{"compound": "CuY₂NaGe₂", "space_group": "Pmc2₁", "method": "GGA-PBEsol", "volume [Å³ per atom]": 20}
{"compound": "ilmenite-type lithium niobate", "space_group": "R3̄", "method": "r2SCAN+rVV10", "volume [Å³ per atom]": 11, "experimental value": "volume = 11.26 Å³/atom (diffraction)"}
{"compound": "PdCs₄Te₂", "space_group": "R3̄m", "method": "r2SCAN+rVV10", "volume [Å³ per atom]": 48}
{"compound": "MgGeP₂ (magnesium germanium phosphide)", "space_group": "Pna2₁", "method": "r2SCAN+rVV10", "volume [Å³ per atom]": 22}